First-principles data

NiO (R-3m, #166) was studied in r2SCANh, where its volume per atom equals 9.0 Å³/atom. In experiments on NiO (Fm-3m), the volume is 9.11 Å³/atom (diffraction). PtCuMo4Nb2 (Pmmm, #47) was studied in r2SCAN meta-GGA, where its N(E) within ~0.2 eV of E_F equals 1.029 states/eV per atom. Within DFT-LDA, Ga3In3Lu2N8 (P3m1, #156) is found to have a direction-averaged hole mass m_h (harmonic mean) of 0.364 m₀. Within DFT (PBEsol), Al2B3N5 (I-4m2) is found to have a static dielectric constant of 9.4.